Computed values

PBE predicts that GaAl3B2N6 (space group P3m1) has a theoretical bandgap of 3.59 eV. GFN1-xTB (tight binding) predicts that Mo4S3Se5 (space group P3m1) (remark: doubtful: it relaxed to a cell whose proportions differ from the given one's by over 8%) has a theoretical lowest direct band-gap energy E$_{dir}$ of 0.841 eV. PBE+D3(BJ) predicts that ordered W$_{0.25}$Mo$_{0.75}$S$_2$ (space group Imm2) (+1% biaxial strain in the (010) plane, other dimensions held) (remark: doubtful) has a CBM effective mass of 0.62 m₀. revPBE predicts that WFe (space group Cmmm) (-2% uniaxial strain along [001]) has a theoretical bandgap of 0.00 eV. PET-MAD-S 1.6 (machine-learned potential) gives CuGaSTe (space group R3m) (+1% uniaxial strain along [0001]) a lowest optical phonon frequency at Γ (imaginary shown as negative) of 54.91 cm⁻¹. PBE gives NaPO$_3$ (space group R$\bar{3}$c) an average volume per atom of 14.6 Å3/atom. Measurements on NaPO3 (P21/c) find a volume of 13.00 Å³/atom (diffraction). r2SCAN gives YSc$_2$N$_3$ (space group P$\bar{3}$m1) (-2% uniaxial strain along [0001]) a lowest optical phonon frequency at Γ (imaginary shown as negative) of 155.9 cm⁻¹. SCAN gives Li$_3$Cd (space group Fm$\bar{3}$m) an average volume per atom of 18.0 Å3/atom. PBE gives CoSi (space group Fm$\bar{3}$m) a heat of formation of 0.09 eV/atom. Experimentally, CoSi (P213) has a formation enthalpy of -95.9 kJ/mol, or -0.497 eV/atom (298 K). PBE predicts that In4P3Sb (space group P3m1) has a lowest optical phonon frequency at Γ (imaginary shown as negative) of 31.17 cm⁻¹. GFN1-xTB (tight binding) gives ordered Ge$_{0.4}$Si$_{0.6}$ (space group C2/m) (-2% biaxial strain in the (001) plane) a strain energy per atom of 8.318 meV per atom and a mean in-plane stress σ$_∥$ (positive = tensile) of -2.954 GPa. PBE predicts that Ba2LiOsO6 (space group Fm-3m) (+1.5% biaxial strain in the (111) plane) has a magnetic moment of 0.06 Bohr magnetons per atom. SevenNet-l3i5 (machine-learned potential) gives ordered CsPbCl$_{0.5}$Br$_{2.5}$ (space group Fmm2) (-2.4% biaxial strain in the (010) plane, other dimensions held) a strain energy per atom of 5.893 meV per atom and a mean in-plane stress σ$_∥$ (positive = tensile) of -1.019 GPa. PW91 gives ScZrVMn (space group Pmmm) (+6.75% shear strain between [100] and [010]) (remark: not the ground state) a magnetic moment of 1.02 Bohr magnetons per atom. vdW-DF predicts that NiAs-type BaO (space group P6$_3$/mmc) (-2.4% uniaxial strain along [1-100]) (remark: doubtful) has a CBM effective mass of 0.55 m₀. When unstrained BaO (phase not stated) is measured, the electron mass is 0.59 m_e (600 K, Hall mobility). r2SCAN+rVV10 gives SnWO5 (space group I4mm) a theoretical lowest direct band-gap energy E$_{dir}$ of 2.824 eV. r2SCAN0 gives pyrochlore La$_2$Ti$_2$O$_7$ a theoretical bandgap of 5.41 eV. Experimentally, La2Ti2O7 (monoclinic perovskite, P21) has a band gap of 3.8 eV. MACE-MPA-0 (machine-learned potential) gives CuAuSn6Bi2 (space group C2) a G$_H$ of 7.64 GPa, a Hill-averaged Young's modulus of 21.72 GPa, a Poisson's ratio from the Hill-averaged bulk and shear moduli of 0.422, a polycrystalline longitudinal sound velocity of 2.552 km s⁻¹, a polycrystalline transverse sound velocity of 0.938 km s⁻¹ and a θ$_D$ from the mean sound velocity of 106.2 K. PET-MAD-S 1.6+D3(BJ) (machine-learned potential) gives LiAgCl$_2$ (space group Pmn2$_1$) an average volume per atom of 22.8 Å3/atom. PET-MAD-S 1.6 (machine-learned potential) gives δ-AuSn (-3% biaxial strain in the (11-20) plane) a strain energy per atom of 12.98 meV per atom and a mean in-plane stress σ$_∥$ (positive = tensile) of -3.209 GPa. SevenNet-0 (machine-learned potential) predicts that ScBSb$_2$ (space group Amm2) has an average volume per atom of 21.5 Å3/atom. r2SCAN gives ordered PbZr$_{0.5}$Ti$_{0.5}$O$_3$ (space group Pmm2) (remark: without LO-TO splitting) a highest phonon wavenumber at q = 0 (without LO–TO splitting) of 729 cm⁻¹. PBE predicts that a sheet of ReMoTe4 has a lowest optical phonon frequency at Γ (imaginary shown as negative) of 85.61 cm⁻¹. PET-OMAD-S+D3(BJ) (machine-learned potential) predicts that ordered Ba$_{0.5}$Sr$_{0.5}$TiO$_3$ (space group Amm2) (-3% uniaxial strain along [001]) has an average volume per atom of 11.7 Å3/atom.